First-principles data

In experiments on unstrained BFe (Pnma), the saturation moment per atom is 0.56 μB (extrapolated to 0 K).
Task: estimate the GGA-PBEsol result for BFe [Pnma] (-4.5% uniaxial strain along [100], other dimensions held).
Answer: magnetization M 0.52 μ_B/atom

Q: What does PBE0@PBE give for LiAgF4 [P21/c] (+4.5% uniaxial strain along [100])?
A: The calculated lowest direct bandgap is 4.538 eV.

Q: What does GGA-PBEsol give for Ag2Al5Cu2Rh [Cm] (remark: doubtful: it includes the strain energy of another functional's geometry)?
A: The E_form is -0.29 eV atom⁻¹.

In the lab, O5Ta2 (phase not stated) shows a density of 8.2 g/cm³ (printed as specific gravity).
Task: estimate the GGA-PBEsol result for O5Ta2 [Pmmn].
Answer: a-axis lattice constant 3.838 Å, b lattice parameter 12.99 Å, lattice parameter c 3.869 Å, ρ 7.606 g/cm^3 and largest Ta–ligand distance in the first coordination shell 2.193 Å

Task: estimate the r²SCAN+rVV10 result for AlB5N4P2 [P3m1].
Answer: cell volume per atom 12.1 Å3/atom

In experiments on O2Sn (P42/mnm), the volume is 11.92 Å³/atom (diffraction).
Task: estimate the GGA-PBE result for O2Sn [P3121].
Answer: cell volume per atom 18.5 Å3/atom

Task: estimate the WC result for AuCl2Cu [P3m1] (remark: doubtful).
Answer: hole effective mass (harmonic mean over directions) 0.610 mₑ

Q: What does GGA-PBEsol give for CNZr2 [P4/mmm] (+3% biaxial strain in the (100) plane, other dimensions held)?
A: The D(E) averaged from about 0.2 eV below to about 0.2 eV above EF is 0.267 states/eV per atom, the mean carrier speed at the Fermi energy is 7.732 10⁵ m/s, the energy difference ΔE with respect to the unstrained lattice is 39.85 meV per atom and the mean biaxial stress (tension positive) is 16.26 GPa.